Simulation summary

In3Zn2Sn [P4/mmm]; r2SCAN; volume: 22.5 Å³ per atom
HfMo2Si2C5 [R3m, no. 160]; HSE06; volume: 12.3 Å³ per atom
InGa6As5Sb2 [Imm2, no. 44], +1% biaxial strain in the (001) plane; r2SCAN; volume: 25.5 Å³ per atom
SrCa2PbTe3Se [Pm, no. 6]; AM05; volume: 32.1 Å³ per atom
ScSbTe [P4/nmm, no. 129]; SOGGA; volume: 25.3 Å³ per atom
Ca2AuPd [P4/mmm, no. 123]; r2SCAN; volume: 22.5 Å³ per atom
CaSc2HfO6 [R-3, no. 148]; r2SCAN; volume: 14.0 Å³ per atom
TiAu5 [Cmmm, no. 65]; r²SCAN+rVV10; volume: 17.0 Å³ per atom
InAlPSb [R3m, no. 160]; LDA; volume: 26.4 Å³ per atom
In3SbSe2 [Fmmm, no. 69]; HISS+SOC; volume: 25.8 Å³ per atom
P4S5 [P2_1, no. 4]; PET-OMAD-S+D3(BJ) (machine-learned potential); volume: 20.3 Å³ per atom; vs experiment: P4S5 (P21/m): volume 23.20 Å³/atom (diffraction)
HfWSSe3 [P3m1, no. 156]; rVV10; volume: 22.7 Å³ per atom
YAgSe2 [P3m1, no. 156]; r2SCAN; volume: 26.4 Å³ per atom
BaIr2B2 [Fddd, no. 70]; HSE06; volume: 15.9 Å³ per atom
YScGa2O4Se2 [I4mm, no. 107]; r2SCAN; volume: 15.8 Å³ per atom
MgZn7O8 [P3m1, no. 156], -1.5% biaxial strain in the (0001) plane; PBEsol; volume: 11.6 Å³ per atom
MgCdO2 [I-42d, no. 122]; LDA; volume: 13.6 Å³ per atom
Na3Ir3SeS5 [Cm, no. 8]; PET-OMAD-S (machine-learned potential); volume: 17.9 Å³ per atom
In4GaAs4Sb [I-4m2, no. 119]; r²SCAN+D3(BJ)-ATM; volume: 28.2 Å³ per atom
SnGe4 [R3m, no. 160], at 3 GPa; CHGNet 0.3.0 (machine-learned potential) (remark: doubtful: it relaxed to a cell whose proportions differ from the given one's by over 8%); volume: 24.6 Å³ per atom
InGaS2Te [Cc, no. 9]; PBEsol; volume: 27.7 Å³ per atom
SrScGa2 [Amm2, no. 38]; WC; volume: 24.5 Å³ per atom
ZnLa3O [Pm-3m, no. 221]; PBEsol; volume: 24.2 Å³ per atom
BaSi2 [P4_332, no. 212], +2.4% biaxial strain in the (001) plane; PET-OMat-S (machine-learned potential); volume: 26.5 Å³ per atom; vs experiment: unstrained BaSi2 (P-3m1): volume 25.20 Å³/atom (diffraction)
Rh2CuAl [P4/mmm, no. 123]; r2SCAN; volume: 12.9 Å³ per atom
3R-WS2 [R3m, no. 160], -1.2% uniaxial strain along [1-100]; rev-vdW-DF2; volume: 17.9 Å³ per atom; vs experiment: unstrained WS2 (R3m): volume 17.74 Å³/atom (diffraction)
Ag2Ga2S3Te [C2]; PBEsol; volume: 22.9 Å³ per atom
CrGa2S4 [P-3m1]; rVV10; volume: 20.8 Å³ per atom
WV2C2Si [P6_3/mmc, no. 194]; r2SCAN; volume: 11.1 Å³ per atom
Cd4Hg3S6Se [R3m, no. 160], at 2 GPa; HSE06; volume: 25.3 Å³ per atom
Ti2S3Te [P3m1]; rVV10; volume: 22.0 Å³ per atom
Cu2ZnGeTe3S [Cm, no. 8], +1.2% uniaxial strain along [010]; r²SCAN+rVV10; volume: 24.5 Å³ per atom